Simulation summary

According to r²SCAN, Y4Sb2Se3 [P-43m, No. 215] (at the lattice parameters of Y4Sb2Te3) has a ⟨dNN⟩ of 2.972 Å and a mean Se-site bond distance (CN = 4) of 3.034 Å.
According to PBE, CuBa2B6O12 [R-3, No. 148] (remark: doubtful) has a DOS within ~0.4 eV of EF of 0.135 states/eV per atom and a spin polarization ratio near the Fermi energy of -94.89 %.
At the HSE06@PBE level, SnSi3O8 [P3m1, No. 156] shows a calculated lowest direct bandgap of 5.229 eV.
According to r²SCAN, NaGe5 [P-421m] (-1% uniaxial strain along [110]) has an a-axis length of 5.593 Å, a cell length c of 7.868 Å, a density of 5.212 g/cm³, a ⟨dNN⟩ of 2.534 Å, a shortest bond length from Na to its first coordination sphere of 2.734 Å and a longest Na bond length in the first coordination shell of 3.270 Å.
According to r²SCAN, γ-TiAl [P4/mmm] has a formation energy per atom of -0.5 eV atom⁻¹. Experiment gives it a formation enthalpy of -0.377 eV per atom.
At the PBE level, AlGa5In2N8 [P3m1, No. 156] (under biaxial strain of -1.6% in the (0001) plane) shows a strain perpendicular to the (0001) plane of 0.813 %.
At the PBE level, NbRuSr2O6 [I4/m, No. 87] shows a DOS within ~0.2 eV of EF of 0.318 states/eV per atom, a spin polarization ratio near the Fermi energy of -82.30 % and a maximum local spin moment of 0.796 μB.
According to GFN1-xTB (tight binding), Ge5Si [Imm2] (remark: doubtful: the gap is so narrow that the bands may be inverted) has an average electron effective mass of 0.28 m₀.
According to LDA, CdH2O2 [P-3m1] (+4.5% uniaxial strain along [11-20], other dimensions held) has a calculated VBM–CBM gap of 1.4 eV. As measured, CdH2O2 (P-3m1) has a band gap of 4.45 eV (nanostructure, 40 nm, optical absorption).
At the LDA level, In3GaSb4 [P-43m] (remark: without LO-TO splitting) shows a highest Γ-point phonon frequency of 197 1/cm.
According to PBE, GaAl2Cr6MgAs3 [P-6m2, No. 187] (+1% equibiaxial strain in (0001), other strain components zero) has a ⟨dNN⟩ of 2.568 Å, a shortest bond length from Mg to its first coordination sphere of 2.826 Å and a longest Mg bond length in the first coordination shell of 3.280 Å.
At the PBE level, MnCaSSe [Cm, No. 8] (+1.6% axial strain in the [100] direction) shows a net spin moment of 0.0 μB/atom.
According to r²SCAN, B2 InPd has a cell volume per atom of 18 Å³ per atom.
According to PBE, Ni2GeSi [P2_1, No. 4] (under biaxial strain of -0.5% in the (001) plane) has a calculated VBM–CBM gap of 0.0 eV.
At the HSE06@PBE level, PbZrBa2O6 [Fm-3m, No. 225] (under biaxial strain of -2% in the (001) plane) shows a calculated lowest direct bandgap of 4.002 eV.
At the PBEsol level, Ni5Pt2IrSi8 [Pm, No. 6] (under biaxial strain of -1.2% in the (001) plane) shows a longest Ni bond length in the first coordination shell of 2.761 Å and a strain perpendicular to the (001) plane of 0.863 %.